Simulation summary

Q: What does optPBE-vdW give for a (1 1 0)-oriented Ti₂MoFe surface [P4/mmm] (6.4 Å film)?
A: The electron work function is 4.6 eV.

Q: What does optB88-vdW give for Fe4Co [Fmmm]?
A: The net magnetic moment μ is 2.2 μB per atom.

Q: What does HSE12 give for Ta2V2CN3 [P3m1]?
A: The average DOS within approximately ±0.2 eV of the Fermi level is 0.347 states/eV per atom.

Q: What does SevenNet-l3i5 (machine-learned potential) give for La₃ScO₆ [R-3]?
A: The ΔHf is -3.5 eV per atom.

Experimentally, undoped Ta2O5 (Amm2) has a band gap of 4.0 eV (powder, diffuse reflectance).
Task: estimate the HSEsol result for Al substituting for Ta in Ta2O5 [Pmmn] (25% Al).
Answer: theoretical largest gap near EF 1.030 eV, theoretical highest occupied to lowest unoccupied eigenvalue gap 0.000 eV, total magnetic moment per cell 2 Bohr magnetons and largest local magnetic moment (spin contribution) 0.861 Bohr magnetons

Task: estimate the DFT (r2SCAN) result for a (0 1 0)-oriented magnesium orthogermanate surface [Pbam] (9.0 Å film).
Answer: VBM depth below vacuum 6.7 eV

Task: estimate the PBEsol+D3(BJ) result for Mg₄ZnSTe₂Se₂ [P1] (remark: doubtful: it includes the strain energy of another functional's geometry).
Answer: ΔHf -0.9 eV per atom

Task: estimate the DFT (r2SCAN) result for Sc₆Bi₃TeS₂ [C2/m].
Answer: density 6.433 g/cc, mean nearest-neighbour (NN) spacing 2.750 angstrom, lattice parameter along the a axis 6.972 angstrom, b-axis length 12.05 angstrom, c lattice constant 7.084 angstrom and cell angle beta (conventional cell) 109.2 °

Task: estimate the DFT-LDA result for a (10-10)-oriented KBiTe₂ surface [R-3m] (3.9 Å film).
Answer: electron work function 4.5 eV

Q: What does DD-RSH-CAM+SOC give for Ba₂CdZnO₂S₂ [P3m1]?
A: The theoretical largest gap near EF is 3.990 eV and the theoretical highest occupied to lowest unoccupied eigenvalue gap is 3.990 eV.

Q: What does hybrid DFT (HSE06) give for TiWMoAl [F-43m]?
A: The average DOS within approximately ±0.2 eV of the Fermi level is 0.902 states/eV per atom and the ⟨vF⟩ is 2.927 10⁵ m/s.

Q: What does r²SCAN+SOC give for substitutional P on the Se site (next to 3 Mo and 1 Y) in Chevrel-phase YMo₆Se₈ (1 in 16)?
A: The average DOS within approximately ±0.4 eV of the Fermi level is 0.325 states/eV per atom.

Q: What does HISS give for a (1 0 0)-oriented BaLaNO surface [Pca2₁] (7.4 Å film)?
A: The VBM depth below vacuum is 2.7 eV.

Task: estimate the TM result for RbVCl₆ [C2/m] (remark: doubtful).
Answer: hole conductivity effective mass (directional harmonic mean) 3.620 m₀

Task: estimate the MACE-MPA-0 (machine-learned potential) result for the (10-10) surface of La3PdGa3Ge2 [P-62m] (12.5 Å film).
Answer: γ_surf 0.8 J m-2

Q: What does DFT (PBEsol) give for a (1 0 0)-oriented Rb₂PdH₄ surface [I4/mmm] (6.0 Å film)?
A: The theoretical lowest direct bandgap is 3.027 eV.